LaTeCl (P4/nmm), Ba substituting for La, 25% Ba
functional: PBEsol
calculated max. energy gap near E_F: 0.699 eV
calculated E_gap (HOMO-LUMO): 0.000 eV

tetragonal Hf2TaNbC4 (P4/mmm, #123)
functional: PBE
lowest Γ-point phonon frequency excluding acoustic modes (imaginary reported as negative): 114.1 cm^-1

ZrTi3Ge4Si4 (C222)
functional: PET-OMat-S (machine-learned potential)
VRH shear modulus G: 85.63 GPa
polycrystalline Young's modulus (Hill): 207.1 GPa
largest normal-mode wavenumber at the simulation cell's Brillouin-zone center: 368.8 cm^-1
ΔH_mix relative to TiGeSi (F222) and ZrGeSi (F222): 16.93 meV/atom
VRH Poisson's ratio: 0.209
longitudinal acoustic velocity (polycrystalline average): 6.460 km/s

monoclinic Bi3SbTe6 (Pm, #6), free-standing 2D crystal, 2 monolayers
functional: rev-vdW-DF2
m_e*: 0.08 m₀

tetragonal ZrO2 (P4_2/nmc, #137)
functional: r2SCAN
average volume per atom: 11 Å³ per atom
experiment: volume = 11.13 Å³/atom (diffraction)

chalcopyrite MgSnAs2(110) slab, 8.7 Å thick
functional: PBEsol+D3(BJ)
ionization potential (IP): 5.2 eV

monoclinic CoCu2Au3In6 (P2/m, #10)
functional: LDA
remark: doubtful: it includes the strain energy of another functional's geometry
ΔH_f: 0.0 eV/atom

monoclinic FeCo4(100) slab (C2/m, #12), 3.6 Å thick
functional: PBE
net magnetization: 1.9 μB per atom